First-principles data

According to DFT (PBEsol), magnesium oxide (MgO) (P6_3/mmc, #194) (remark: doubtful) has a c of 7.689 Å.

At the DFT (PBE) level, NaSnP (P6_3mc, #186) (+1% biaxial strain in the (10-10) plane) shows a c of 11.86 Å, a density of 3.590 g cm⁻³, an average nearest-neighbour interatomic distance of 2.744 Å, a shortest bond length from Na to its first coordination sphere of 2.974 Å, a maximum first-shell Na–neighbour separation r_max of 2.983 Å and a lattice strain perpendicular to the (10-10) planes of -0.404 %. In experiments on unstrained NaSnP (P63mc), a = 3.882, c = 11.68 Å (298 K, powder XRD).

At the DFT (PBE) level, Ti3Mo3Al2C4 (P3m1, #156) (-2% biaxial strain in the (10-10) plane) shows a c of 18.32 Å, a density of 6.087 g cm⁻³, an average nearest-neighbour interatomic distance of 2.198 Å, a shortest bond length from Mo to its first coordination sphere of 2.086 Å, a maximum first-shell Mo–neighbour separation r_max of 2.218 Å and a lattice strain perpendicular to the (10-10) planes of 1.346 %.

According to r2SCAN meta-GGA, sodium scandium tetrafluoride (NaScF4) (P-6, #174) (+2% biaxial strain in the (11-20) plane) has a c of 6.617 Å, a density of 3.712 g cm⁻³, an average nearest-neighbour interatomic distance of 2.184 Å, a shortest bond length from F to its first coordination sphere of 2.133 Å, a maximum first-shell F–neighbour separation r_max of 2.743 Å and a lattice strain perpendicular to the (11-20) planes of -1.884 %.

According to r2SCAN meta-GGA, NaCu4Se3 (P4/mmm, #123) (remark: doubtful) has a c of 9.708 Å.

At the r²SCAN+D3(BJ) level, calomel (mercurous chloride) (-2% biaxial strain in the (100) plane) shows a c of 10.82 Å, a density of 7.223 g cm⁻³, an average nearest-neighbour interatomic distance of 2.438 Å, a shortest bond length from Hg to its first coordination sphere of 2.438 Å, a maximum first-shell Hg–neighbour separation r_max of 2.558 Å and a lattice strain perpendicular to the (100) planes of 3.678 %. When unstrained HgCl (I4/mmm) is measured, a = 4.48, c = 10.906 Å. When unstrained HgCl (tetragonal, I4/mmm) is measured, the density is 7.15 g/cm³ (293 K).

At the DFT (PBEsol) level, GeSi3O8 (P3, #143) (-1.5% uniaxial strain along [1-100]) shows a c of 8.770 Å, a density of 2.454 g cm⁻³, an average nearest-neighbour interatomic distance of 1.626 Å, a shortest bond length from Ge to its first coordination sphere of 1.719 Å and a maximum first-shell Ge–neighbour separation r_max of 1.738 Å.

According to DFT (PBEsol), sodium nickel oxide (NaNiO2) (P6_3/mmc, #194) (remark: doubtful) has a c of 12.24 Å.

At the r2SCAN meta-GGA level, CdVO3 (Cmmm) (remark: doubtful: two programs disagree under PBEsol) shows a c of 6.043 Å.

According to DFT (PBEsol), Au5Sb (R32, #155) (+0.8% biaxial strain in the (0001) plane) (remark: doubtful) has a c of 13.87 Å.

At the DFT (PBE) level, SnPbGe2 (P-4m2) (-0.75% uniaxial strain along [100]) shows a c of 6.354 Å, a density of 6.192 g cm⁻³, an average nearest-neighbour interatomic distance of 2.722 Å, a shortest bond length from Sn to its first coordination sphere of 2.705 Å, a maximum first-shell Sn–neighbour separation r_max of 2.710 Å and an average lateral strain of 0.205 %.

According to DFT (PBEsol), BaYCuCoO5 (P4mm, #99) (+1% uniaxial strain along [100]) has a c of 7.406 Å, a density of 6.586 g cm⁻³, an average nearest-neighbour interatomic distance of 2.039 Å, a shortest bond length from Cu to its first coordination sphere of 1.914 Å, a maximum first-shell Cu–neighbour separation r_max of 1.940 Å and an average lateral strain of -0.330 %.